Simulation summary

PBEsol run on anatase TiO2 (I41/amd) finished: average volume per atom = 11.3 Å3/atom; vs measured: volume 11.37 Å³/atom (298 K, diffraction)
PBEsol run on V4Ta (R-3m) (remark: doubtful) finished: unscreened plasma frequency along c = 6.092 eV
r2SCAN run on AlCuSe4Si (I-4, tetragonal) (remark: doubtful) finished: conduction-band effective mass = 0.28 m_e
HSE06 run on scandium(III) telluride (R-3c, rhombohedral) finished: theoretical density = 5.175 g/cc, average nearest-neighbour interatomic distance = 2.906 Å, a = 7.266 Å, length of lattice vector c = 19.90 Å, mean Te–neighbor distance (4 nearest neighbors) = 2.919 Å; vs measured: Sc2Te3 (phase not stated): density 5.29 g/cm³
N12 run on Zr2Co (I4/mmm), on the lattice of Ti2Co (remark: without LO-TO splitting) finished: top zone-centre optical mode = 298 1/cm
r2SCAN+D4 run on BeCdSe4Zn2 (P-42m, tetragonal) finished: calculated band gap E_g = 2.01 eV
rSCAN run on Ga2Al3PSb4 (R3m) (remark: doubtful: it includes the strain energy of another functional's geometry) finished: E_form = -0.30 eV per atom
rVV10 run on HfSSe (P3m1, trigonal) finished: calculated smallest valence-to-conduction band gap at the same k-point = 0.972 eV